Computed values

Q: What does vdW-DF-C09 give for CuSn5O6 (P4mm)?
A: The average volume per atom is 16.5 Å³/atom.

Q: What does PET-OMAD-S (machine-learned potential) give for Cu3GaN (Pm-3m)?
A: The average volume per atom is 12.0 Å³/atom.

Q: What does MACE-MPA-0+D3(BJ) (machine-learned potential) give for SnSiO4 (Cc) (+2.4% uniaxial strain along [010])?
A: The average volume per atom is 16.6 Å³/atom.

Q: What does GGA-PBE give for rhombohedral Ga4Ni3Pt (No. 146)?
A: The average volume per atom is 13.5 Å³/atom.

Q: What does r2SCAN meta-GGA give for rhombohedral Sc3GaO6 (No. 146)?
A: The average volume per atom is 11.2 Å³/atom.

Task: estimate the r2SCAN meta-GGA result for monoclinic WTaTiN3 (No. 6).
Answer: average volume per atom 10.2 Å³/atom

Task: estimate the r2SCAN meta-GGA result for monoclinic NiCo2RuSi8 (No. 12) ((100) in-plane biaxial strain of +1%).
Answer: average volume per atom 13.3 Å³/atom

Task: estimate the GGA-PBEsol result for trigonal ordered Sn0.2Si0.8C (No. 156) ((0001) in-plane biaxial strain of +1.6%).
Answer: average volume per atom 11.7 Å³/atom

Q: What does GGA-PBE give for GeSi2 (Cm) (+0.75% uniaxial strain along [001])?
A: The average volume per atom is 21.6 Å³/atom.

Task: estimate the GGA-PBEsol result for orthorhombic ordered In0.75Al0.25As (No. 47).
Answer: average volume per atom 22.0 Å³/atom

Q: What does GGA-PBE give for tetragonal TiSnSe4 (No. 82)?
A: The average volume per atom is 31.9 Å³/atom.

Task: estimate the r2SCAN meta-GGA result for Ta2Nb3N5 (Immm).
Answer: average volume per atom 10.7 Å³/atom

When LuTe (Fm-3m) is measured, the volume is 26.48 Å³/atom (diffraction).
Q: What does PBE+D3(BJ) give for cubic LuTe (lutetium monotelluride) (No. 216)?
A: The average volume per atom is 36.7 Å³/atom.

Task: estimate the GGA-PBE result for monoclinic Pb2AsTaS6 (No. 12).
Answer: average volume per atom 23.1 Å³/atom

Q: What does GGA-PBEsol give for orthorhombic NbTiSiGe (No. 47) (ε_[001] = +3%, uniaxial)?
A: The average volume per atom is 15.6 Å³/atom.

Q: What does PET-OMat-S (machine-learned potential) give for cubic VErO3 (No. 221)?
A: The average volume per atom is 11.6 Å³/atom.